Calculated properties

With GGA-PBEsol, we obtain for Ta4Pt3 (space group P6/mmm) a computed band gap of 0.0 eV.
Calculations on FeAlSn (space group I4mm) (+2.25% biaxial strain in the (001) plane) with PBEsol+SOC yield a net moment of 0.3 μB/atom.
With HSE06 hybrid DFT, we obtain for HfMoNb (space group I4mm) (remark: doubtful: it includes the strain energy of another functional's geometry) an energy relative to the P4/nmm structure of -1.53 meV/atom.
With vdW-DF-C09, we obtain for WSbBi (space group I4/mmm) a density of states within about 0.2 eV of the Fermi level of 0.457 states/eV per atom.
Calculations on Ba2MgMnO6 (space group Fm-3m) with GGA-PBEsol yield a volume of 12 Å³/atom.
With r2SCAN meta-GGA, we obtain for Y3Sc2GaN6 (space group Pmm2) a volume of 13 Å³/atom.
With r2SCAN meta-GGA, we obtain for Hg3Zn4Te7 (space group R3m) ((0001)-plane biaxial strain: -4.5%) (remark: doubtful: the gap is so narrow that the bands may be crossed or inverted) a computed band gap of 0.1 eV.
Calculations on TiTa2Mo5 (space group I4/mmm) (-0.8% uniaxial strain along [110]) with r2SCAN meta-GGA yield a mean transverse strain of 0.316 %.
With GGA-PBEsol, we obtain for YScGa6 (space group P4/mmm) an energy of formation of -0.6 eV/atom.
Calculations on UFeS3 (space group Cmcm) (ε_[001] = +2.4%, uniaxial) with GGA-PBEsol yield a computed band gap of 0.0 eV.
With r2SCAN meta-GGA, we obtain for TiNbF6 (space group Fm-3m) (remark: doubtful: a missing or small moment may come from starting with too little spin, or none) a mean distance to the nearest neighbour of 2.006 Å.
With GGA-PBEsol, we obtain for V7Sn (space group I4/mmm) a bulk modulus of 184 GPa.
With GGA-PBEsol, we obtain for Ti2CuAl3 (space group P63/mmc) (+3.6% shear strain between [11-20] and [0001]) a density of states within about 0.4 eV of the Fermi level of 0.815 states/eV per atom, a spin polarisation near the Fermi level of -6.39 %, a largest spin moment on one atom of 0.271 μB, an energy relative to the unstrained cell of 5.235 meV/atom and a shear stress of 3.142 GPa.
Calculations on FeCoPd4Cu10 (space group C2/m) with HSE06 hybrid DFT yield a density of states within about 0.4 eV of the Fermi level of 0.268 states/eV per atom, a spin polarisation near the Fermi level of -14.86 % and a largest spin moment on one atom of 3.340 μB.
Calculations on TiIr3SiGe (space group P-6m2) with MACE-MPA-0 (machine-learned potential) yield a lowest optical phonon at the zone centre (negative if imaginary) of -157.8 cm⁻¹.
With SevenNet-l3i5 (machine-learned potential), we obtain for Mn3P (space group I-4) (ε_[001] = -1.6%, uniaxial) a volume of 11 Å³/atom. As measured, unstrained Mn3P (I-4) has a volume of 12.13 Å³/atom (diffraction).